HISS gives the (10-10) facet of Y2FeCo3 in P63/mmc (8.8 Å film) (remark: doubtful: the cells may be in different spin or electronic states, so their differences needn't come from the stated change) a net moment of 1.14 μB per atom. PBEsol predicts that the (100) surface of ScFeC2 in P4/nmm (9.9 Å film) has a net moment of 0.24 μB per atom. r2SCAN gives the (100) surface of MnPt5 in Cmmm (7.7 Å film) a net moment of 0.79 μB per atom. LDA gives IrNiO4 in P2/c a net moment of 0.03 μB per atom. PBEsol+SOC predicts that MgLa3Ce3Sn in P-4m2 has a net moment of 0.25 μB per atom. HISS gives the (100) facet of HfCo4As2 in P42/mnm (10.4 Å film) a net moment of 1.05 μB per atom. r2SCAN+rVV10 gives Fe2CoNi in R3m a net moment of 2.03 μB per atom. r2SCAN predicts that the (100) facet of UAsTe in P4/nmm (6.1 Å film) (remark: doubtful: the cell isn't fully relaxed) has a net moment of 0.78 μB per atom. HSE06 predicts that Co2NiPt2 in Amm2 has a net moment of 1.13 μB per atom. HISS gives Hf4VS8Se2 in Cm a net moment of 0.07 μB per atom. PBEsol predicts that the (11-20) facet of lanthanum iron oxide in R-3c (5.4 Å film) has a net moment of 0.72 μB per atom. PBEsol predicts that tetragonal dysprosium oxide chloride has a net moment of 1.67 μB per atom. As measured, it has a saturation moment per atom of 3.067 μB (tetragonal PbFCl-type, single crystal, in a saturating field, along a, 2 K, magnetometry). BEEF-vdW predicts that the (10-10) facet of PtNi3 in R-3m (5.3 Å film) has a net moment of 0.66 μB per atom. HSEsol gives the (100) facet of BaSr2RhO5 in Immm (5.7 Å film) a net moment of 0.19 μB per atom. r2SCAN predicts that the (11-20) facet of LaMnSbO6 in P312 (7.7 Å film) has a net moment of 0.33 μB per atom. LDA gives the (100) facet of MgMnGe in P4/nmm (9.6 Å film) a net moment of 0.65 μB per atom. HSE06 gives the (100) surface of PtNi2 in C2/m (3.9 Å film) a net moment of 0.97 μB per atom. PBEsol predicts that the (100) facet of KH2MnPO5 in Pmn21 (11.3 Å film) (remark: not the ground state) has a net moment of 0.50 μB per atom. r2SCAN predicts that the (10-10) facet of Sc2Fe3Cu in P63/mmc (12.5 Å film) has a net moment of 1.01 μB per atom. PBEsol gives the (110) facet of Mn2NiAl3 in P4/mmm (5.9 Å film) a net moment of 0.90 μB per atom. HSE06 predicts that the (110) facet of RhCo2Ni in P4mm (3.6 Å film) has a net moment of 1.62 μB per atom. PBEsol predicts that CrPt7 in P-1 has a net moment of 0.19 μB per atom. PBEsol predicts that the (110) facet of HfCoNiIn in F-43m (6.6 Å film) has a net moment of 0.00 μB per atom. rMS-RPBEl predicts that Zr2Ti2CrN5 in I4/mmm has a net moment of 0.27 μB per atom. PBEsol predicts that the (100) surface of FeB in Cmcm (4.2 Å film) has a net moment of 0.73 μB per atom. HSE06 gives the (11-20) facet of RuNi2Cu in R3m (6.4 Å film) (remark: doubtful) a net moment of 0.75 μB per atom. PBEsol gives the (110) facet of Fe4Rh5Zn in P4/mmm (4.2 Å film) a net moment of 1.71 μB per atom. BEEF-vdW gives NiGaF6 in R-3 a net moment of 0.12 μB per atom. r2SCAN gives FeCu4S4 in I-42m a net moment of 0.44 μB per atom. r2SCAN gives BaVNiAsP in C2221 a net moment of 0.21 μB per atom. AM05 gives Ba3Hf2MnO9 in P-3m1 a net moment of 0.20 μB per atom. HSE06 predicts that Fe2Ir in C2/m has a net moment of 2.37 μB per atom.